Computed values

[PBEsol] O2 Rb1 Sc1 (space group I-42d, No. 122), at 3 GPa: relative enthalpy ΔH vs. the P63/mmc polymorph = 99.64 meV per atom
[PBEsol] ordered Sr0.5Ca0.5O2 (space group P2/c, No. 13): longitudinal sound velocity vl (polycrystalline) = 5.975 km/s, polycrystalline transverse sound velocity = 3.202 km/s, Debye temperature from elastic constants = 446.3 K
[PBEsol] Ti4 Zn1 (space group I4/mmm, No. 139), +2.4% biaxial strain in the (100) plane: mean atomic volume = 16 A^3/atom
[HSE06] ordered In1.5Al0.5O3 (space group P-6m2, No. 187), -0.8% uniaxial strain along [11-20]: average strain perpendicular to the loading direction = 0.298 %
[HSE06] CsLiZnF6 (space group P312), +4.5% shear strain between [11-20] and [1-100] (remark: doubtful): calculated direct band gap = 0.477 eV
[HISS] germanium carbide (GeC) (space group Ama2, No. 40): calculated Eg = 0.0 eV
[PBEsol] Mg2Y2ZnAu3 (space group I4mm): lowest q = 0 optical phonon frequency ν_opt (minus sign if imaginary) = 43.46 cm-1
[TM] B2 MnPd (space group Pm-3m, No. 221), +1.2% biaxial strain in the (001) plane (remark: not the ground state): mean atomic volume = 15 A^3/atom [observed: unstrained MnPd (Pm-3m): volume = 15.63 Å³/atom (diffraction)]
[vdW-DF3-opt2] Au2 Ca2 F2 Se1 Te1 (space group P4mm, No. 99): calculated direct band gap = 0.355 eV
[r2SCAN+rVV10] CdPbSSe (space group P3m1): mean atomic volume = 31 A^3/atom
[PET-MAD-S 1.6 (machine-learned potential)] C2 In2 Ta1 V3 (space group P3m1, No. 156): formation energy per atom = -0.5 eV per atom
[HSE06] Cu2 In1 S1 Sc1 Se3 (space group P1, No. 1), on the lattice of Cu2InAlSe3S: lowest q = 0 optical phonon frequency ν_opt (minus sign if imaginary) = 48.08 cm-1
[PBEsol+D3(BJ)] ZnTe (space group F-43m), +2.4% uniaxial strain along [001]: strain energy per atom = 1.905 meV per atom, applied uniaxial stress (σ > 0 for tension) = 1.029 GPa
[PBEsol] K2MgCl2I2 (space group I4/mmm): C33 = 29.14 GPa, C44 = 5.23 GPa, ν_VRH = 0.283, longitudinal sound velocity vl (polycrystalline) = 3.111 km/s, polycrystalline transverse sound velocity = 1.712 km/s, Debye temperature from elastic constants = 180.4 K
[r2SCAN] C1 Ge5 Si2 (space group P3m1, No. 156): mean atomic volume = 19 A^3/atom
[BLYP] Na2In3BrCl4 (space group C2/m): formation energy per atom = -1.5 eV per atom